| Compound | Symmetry | System | Functional | Remark | Result | observed |
|---|---|---|---|---|---|---|
| Li2ZnO2 | P21/c, No. 14 | - | MACE-MPA-0 (machine-learned potential) | - | Hill-averaged shear modulus GH 32.85 GPa; Hill-averaged Young's modulus 85.39 GPa; Hill-averaged Poisson ratio 0.300; isotropic aggregate VP 5.847 km/s; isotropic aggregate VS 3.127 km/s; Debye temperature from elastic constants 467.6 K | - |
| beta-PbO2 | - | ε_[110] = -0.8%, uniaxial | PBE | - | average volume per atom 14.7 Å^3/atom | unstrained PbO2 (P42/mnm): volume 13.87 Å³/atom (diffraction) |
| Fe3ZnC | Pm-3m, No. 221 | +0.8% biaxial strain parallel to (001) | PBE | - | electronic DOS in a window of about ±0.2 eV centered on the Fermi energy 0.756 states/eV per atom; spin polarization near the Fermi level -69.61 %; highest spin magnetic moment among all atomic sites 1.501 μ_B; total energy per atom referenced to zero strain 1.811 meV per atom; average in-plane stress (σxx + σyy)/2 (tensile > 0) 3.522 GPa | - |
| ZrSiO4 | F-43m, No. 216 | - | r2SCAN | doubtful: it includes the strain energy of another functional's geometry | heat of formation -3.24 eV atom⁻¹ | ZrSiO4 (zircon, I41/amd): formation enthalpy -3.5125 eV/atom |
| Sc5In2N7 | I4/mmm, No. 139 | - | PET-OMat-S (machine-learned potential) | - | bulk modulus 182 GPa | - |
| YInAl2O6 | R32, No. 155 | keeping the LaYAl2O6 lattice | HSE06@PBE | - | theoretical Eg^dir 3.518 eV | - |
| Cu6InSn | P4/mmm, No. 123 | +0.5% biaxial strain parallel to (001) | PBE | doubtful | total energy per atom referenced to zero strain 0.307 meV per atom | - |
| EuMn2Zn10 | Cmcm | - | PBE+U | - | lattice constant a 9.040 Å; lattice constant b 10.68 Å; length of lattice vector c 8.873 Å | - |
| Sb2Te3 | R-3m, No. 166 | - | SevenNet-0+D3(BJ) (machine-learned potential) | - | heat of formation -0.15 eV atom⁻¹ | formation enthalpy -56.5 kJ/mol (rhombohedral, 298 K) |
| fcc Ir | - | - | PET-OMat-S (machine-learned potential) | - | isotropic aggregate VP 5.311 km/s; isotropic aggregate VS 3.122 km/s; Debye temperature from elastic constants 422.3 K | longitudinal speed of sound 5380 m/s (fcc, 293 K), transverse speed of sound 3042 m/s (polycrystal, 293 K), Debye temperature 425 K (A1) |
| ordered Hg0.5Zn0.5Se0.5Te0.5 | Pmm2, No. 25 | - | PBEsol | - | lattice constant a 4.274 Å; lattice constant b 4.326 Å; length of lattice vector c 6.115 Å; density 6.940 g/cm³; average distance from each atom to its closest neighbor 2.569 Å | - |
| double perovskite Sr2MgWO6 | I4/m, No. 87 | at p = 5 GPa | PBE | - | average volume per atom 12.3 Å^3/atom | - |
| Fe3SSe2 | P-3m1, No. 164 | - | LDA | doubtful: it includes the strain energy of another functional's geometry | heat of formation -0.16 eV atom⁻¹ | - |
| AuAlGe2O6 | Pmm2 | at 5 GPa | PET-MAD-S 1.6 (machine-learned potential) | - | average volume per atom 10.6 Å^3/atom | - |
| Mo2Al | Fm-3m, No. 225 | - | PBEsol | - | theoretical bandgap 0.00 eV | - |
| Ni3In2Bi2 | C2/m | +4.5% biaxial strain in the (100) plane, other dimensions held | optB88-vdW | - | electronic DOS in a window of about ±0.2 eV centered on the Fermi energy 0.624 states/eV per atom | - |